formula & space group & system & method & remark & result & experimental value \\
\hline
zirconium monogermanide & No. 63 & - & PBE & - & V/N 18.9 Å3/atom & - \\
CdZnS2 & P3m1 & - & PBEsol & - & C33 127.1 GPa; C44 19.83 GPa & - \\
zinc-blende CdTe & F-43m & - & GLLB-SC & - & hole eff. mass (directional harmonic avg.) 0.198 m₀ & hole mass = 0.72 m_e \\
γ-nickel & - & - & SevenNet-l3i5 (machine-learned potential) & - & bulk modulus B_0 217 GPa & bulk modulus = 190 GPa (fcc) \\
sodium chromite & No. 12 & - & PW91 & - & net magnetization 0.00 μ_B/atom & - \\
Cd2Ca2SbAsI2 & No. 42 & [001], [100] shear strain component = +3.6% & PBE & - & E_strained − E_unstrained 0.683 meV/atom; shearing stress 0.152 GPa & - \\
ordered MgS0.25Se0.25Te0.5 & No. 111 & - & PET-OMat-S (machine-learned potential) & - & V/N 29.4 Å3/atom & - \\
PbMnSTe & No. 160 & - & r2SCAN & not the ground state & net magnetization 1.25 μ_B/atom & - \\
HfTiSe2Te2 & - & sheet & PBEsol & - & density of electronic states g(E) within roughly 0.2 eV on either side of the Fermi level 0.340 states/eV per atom & - \\
ordered PbHf0.5Ti0.5O3 & No. 123 & - & GW (G0W0 from PBE) & - & calculated minimum direct band gap 2.817 eV & - \\
TiHf2O6 & No. 71 & - & r2SCAN & - & heat of formation -3.57 eV per atom & - \\
ZnCd3S4 & Amm2 & Imm2 order & Stillinger-Weber (force field) & - & E − E(P-43m ordering) 2.823 meV/atom & - \\
HfMoWTiO8 & Pmmm & +2% biaxial strain in the (100) plane & PBE & - & a-axis length 2.954 Å; b lattice parameter 6.884 Å; lattice constant c 7.054 Å; density 7.340 g/cm^3; mean NN distance 2.026 Å; shortest Mo–X distance (X in the first shell) 2.063 Å & - \\
WZ aluminum arsenide & - & - & GW (G0W0 from LDA) & - & calculated minimum direct band gap 2.231 eV & AlAs (F-43m): smallest direct gap = 3.01 eV (300 K) \\
cerium antimonide & No. 225 & (001) plane strained biaxially by +1% & PBEsol & - & density 6.968 g/cm^3; mean NN distance 3.126 Å; shortest Ce–X distance (X in the first shell) 3.126 Å; longest Ce–X distance (X = first-shell neighbor) 3.159 Å; relative change in the (001) interplanar spacing -0.049 % & - \\
ordered SrAuSi0.5Ge0.5 & No. 25 & - & PBEsol & - & density of electronic states g(E) within roughly 0.2 eV on either side of the Fermi level 0.534 states/eV per atom & - \\
Sr2SnZrS2O4 & I4/m & - & HSE06@PBE & - & calculated E_gap 4.30 eV & - \\
Cd2ZnS2Se & I-4m2 & - & LDA & - & V/N 23.3 Å3/atom & - \\
VNb2TaC3 & No. 160 & - & r²SCAN+SOC & - & calculated E_gap 0.00 eV & - \\
CuSnO2 & I4mm & - & PBEsol & - & bulk modulus B_0 92 GPa & - \\
Mo3P & I-42m & -0.75% uniaxial strain along [001] & PBEsol & - & a-axis length 9.760 Å; lattice constant c 4.764 Å; density 9.332 g/cm^3; mean NN distance 2.451 Å; shortest P–X distance (X in the first shell) 2.425 Å; longest P–X distance (X = first-shell neighbor) 2.492 Å & unstrained Mo3P (tetragonal alpha-V3S type, I-42m): a = 9.791, c = 4.826 Å (300 K, powder XRD); unstrained Mo3P (tetragonal, I-42m): density = 9.07 g/cm³ \\
Ga3P2As & Imm2 & - & PBEsol & - & V/N 20.9 Å3/atom & - \\
Mo2WN3 & No. 194 & - & PET-OMat-S (machine-learned potential) & without LO-TO splitting & highest Γ-point phonon frequency 567 cm⁻¹ & - \\
ZrOHCl & No. 25 & (001) plane strained biaxially by -1.6% & PW91 & - & calculated E_gap 0.00 eV & - \\
tetragonal perovskite barium titanate & - & - & PBEsol & - & density 6.045 g/cm^3; mean NN distance 2.089 Å; a-axis length 3.967 Å; ⟨d_NN⟩ (Ba site, 8-fold coordination) 2.798 Å & density = 6.01 g/cm³ (tetragonal, single crystal), a = 3.992, c = 4.038 Å (tetragonal perovskite, 300 K, high-resolution XRD) \\
hcp magnesium & - & - & PET-OMat-S (machine-learned potential) & - & V/N 22.7 Å3/atom & volume = 23.24 Å³/atom (diffraction) \\
HfSiC2 & No. 186 & - & PBE & doubtful & static dielectric constant 16.3 & - \\
ReMo2WS8 & No. 25 & +0.75% [001] uniaxial strain & GFN1-xTB (tight binding) & doubtful: it relaxed to a cell whose proportions differ from the given one's by over 8% & V/N 17.5 Å3/atom & - \\
HgMg5S6 & No. 156 & - & PET-OMat-S (machine-learned potential) & - & G_VRH 18.58 GPa; isotropic Young's modulus in the Voigt–Reuss–Hill (VRH) scheme 49.96 GPa; C11 79.95 GPa; C12 45.48 GPa; C13 37.61 GPa; C33 81.36 GPa & - \\
Au4Cu2Pd3Sn3 & P3m1 & - & PBE & - & heat of formation 0.03 eV per atom & - \\
VNa3As2Cl2 & No. 42 & cell parameters taken from Na3VP2Cl2 & PBE & - & hole eff. mass (directional harmonic avg.) 0.873 m₀ & - \\
LaScAl2O6 & I-42m & - & BLYP & - & CBM effective mass 1.47 m₀ & - \\